First-principles data

[r²SCAN+rVV10] In2V2Te5 (P63/mmc): cell volume per atom = 30.5 Å³/atom
[r²SCAN+rVV10] magnesium indium telluride (MgIn2Te4) (I-4): crystal density = 5.15 g/cc, energy relative to competing phases = -11 meV/atom, crystal binding energy relative to isolated atoms = 3.05 eV/atom [lab value: MgIn2Te4 (β-Cu2HgI4 type, I-42m): density 5.39 g/cm³]
[r²SCAN+rVV10] Cs3RbCdCr3Br12 (R-3): shear elastic modulus = 18 GPa, modulus of elasticity = 45 GPa
[r2SCAN] Li2CoNi6Ga3 (P-3m1): shear elastic modulus = 57 GPa, modulus of elasticity = 153 GPa
[r²SCAN+rVV10] SbSeI (Pnma): cell volume per atom = 32.0 Å³/atom [lab value: volume 31.15 Å³/atom (diffraction)]
[r2SCAN] Mg2GeO4 (Imma): bulk modulus B = 163 GPa [lab value: Mg2GeO4 (olivine, Pnma): bulk modulus 120 GPa (single crystal, 298 K, adiabatic)]
[r²SCAN+U] rhombohedral CrLaO3 (10-14): specific surface energy = 1.46 J/m2
[PBEsol+DMFT at 600 K] alpha-V2Cu3O8 (P-1): magnetic-ion contribution to the states at the poorer edge of the DMFT gap (0 if there is no gap or a wide band sets it) = 41 %
[diffusion Monte Carlo on cohesion (with LDA's fixed nodes, against r²SCAN+rVV10)] Be7C2N2 (Fd-3m): ΔE_coh (DMC − DFT) = -0.37 eV/atom
[r2SCAN] titanium oxide (TiO2) (Pn-3m): bulk modulus B = 197 GPa [lab value: TiO2 (rutile, P42/mnm): bulk modulus 206 GPa]
[r²SCAN+U] Mn2Li6O5F3 (C2/m): largest atom-resolved magnetic moment = 3.10 Bohr magnetons, μ_0M = 0.00 T, energy of the lowest non-ferromagnetic order relative to the ferromagnetic state = -20 meV per magnetic atom
[r²SCAN+D4] P4S10 (Cc): calculated band gap E_g = 2.93 eV